Computed values

We ran GAM on Co6In2CN (Fm-3m) and found that its computed VBM–CBM gap is 0.0 eV.
When MgSiSb2 (No. 33) is calculated with r2SCANh, the computed VBM–CBM gap is 1.4 eV.
When the lead silicide PbSi3 (No. 12) is calculated with r2SCAN+SOC, the computed VBM–CBM gap is 0.0 eV.
We ran evGW@r2SCAN on Cs2AgTlCl4F2 (I4/mmm) and found that its computed VBM–CBM gap is 2.4 eV.
We ran mBEEF on LaYV2O8 (I-4) (-3% biaxial strain in the (100) plane, other dimensions held) and found that its computed VBM–CBM gap is 3.2 eV.
When SrCaGe (F-43m) is calculated with HSE06, the computed VBM–CBM gap is 0.9 eV.
We ran N12 on the zinc scandium sulfide Zn3ScS4 (No. 65) (on the lattice of Mg3ScS4) and found that its computed VBM–CBM gap is 0.0 eV.
We ran rSCAN on the tantalum tungsten niobium carbide Ta2WNb2C5 (No. 156) and found that its computed VBM–CBM gap is 0.0 eV.
We ran M06-SX on antiperovskite Co3InN (on the lattice of Co3PdN) and found that its computed VBM–CBM gap is 0.0 eV.
We ran HSE06 on the magnesium cadmium zinc oxide MgCd2Zn2O5 (No. 160) and found that its computed VBM–CBM gap is 1.8 eV.
When Be3CdS3Se (No. 160) (on the lattice of Be3ZnS3Se) is calculated with SOGGA11-X, the computed VBM–CBM gap is 3.6 eV.
We ran HSE06 on Mn4Ru2Al3Ga3 intermetallic (No. 139) (remark: doubtful: it relaxed to a cell whose proportions differ from the given one's by over 8%) and found that its computed VBM–CBM gap is 0.0 eV.
We ran r2SCAN on InGaSSe2 (No. 9) (-1.5% biaxial strain in the (010) plane) and found that its computed VBM–CBM gap is 1.5 eV.
When Sc2AgP2O (No. 12) (on the lattice of La2AgP2O) is calculated with HSE03, the computed VBM–CBM gap is 0.8 eV.
We ran HSE06 on Ag2SiSe3 (No. 14) (-1.2% uniaxial strain along [010]) and found that its computed VBM–CBM gap is 1.7 eV.
When Sr2Pd2Au2SiGe3 (C2) is calculated with r2SCAN, the computed VBM–CBM gap is 0.0 eV.
When NaAgSeTe2 (No. 15) is calculated with evGW0@r2SCAN (remark: doubtful), the computed VBM–CBM gap is 0.6 eV.
We ran HSE06 on CaLaPdAg intermetallic (No. 216) and found that its computed VBM–CBM gap is 0.0 eV.
When ordered In0.5Al0.5S (No. 15) is calculated with PBEsol, the computed VBM–CBM gap is 0.4 eV.
We ran rev-vdW-DF2 on MnP-type PdGe (No. 62) and found that its computed VBM–CBM gap is 0.0 eV.
We ran r2SCAN on Ag3PS4 (No. 31) (+0.5% biaxial strain in the (001) plane) and found that its computed VBM–CBM gap is 1.5 eV. When unstrained Ag3PS4 (Pmn21) is measured, the band gap is 2.43 eV (powder, diffuse reflectance).
We ran HSE06 on Rb5CuSb2 (R-3m) and found that its computed VBM–CBM gap is 1.3 eV.
When TiNb3S8 (C2/m) is calculated with r2SCAN, the computed VBM–CBM gap is 0.0 eV.
We ran HSE06 on the sodium zinc arsenide NaZnAs (No. 194) and found that its computed VBM–CBM gap is 1.3 eV.
We ran LDA on ZrV2Mo3 intermetallic (No. 65) and found that its computed VBM–CBM gap is 0.0 eV.
When InAl5As4P2 (No. 156) is calculated with PBEsol, the computed VBM–CBM gap is 1.4 eV.
We ran r2SCAN on BaCaIrAgN (No. 74) and found that its computed VBM–CBM gap is 0.0 eV.
When Sr3PBr3 (No. 221) is calculated with HSE06, the computed VBM–CBM gap is 2.3 eV.
We ran HSE06 on cubic BaZrO3 (No. 221) (+1.5% shear strain between [110] and [001]) and found that its computed VBM–CBM gap is 4.6 eV. Experimentally, unstrained BaZrO3 (cubic perovskite, Pm-3m) has a band gap of 4.74 eV (UV-visible transmittance).
We ran HSEsol+SOC on the calcium silver silicide CaAg3Si2 (No. 65) (on the lattice of CaAg3Ga2) and found that its computed VBM–CBM gap is 0.0 eV.
When LiLaAg2 (R-3m) is calculated with TPSS, the computed VBM–CBM gap is 0.0 eV.
When the scandium tungsten nitride Sc2WN4 (No. 70) is calculated with LDA, the computed VBM–CBM gap is 0.5 eV.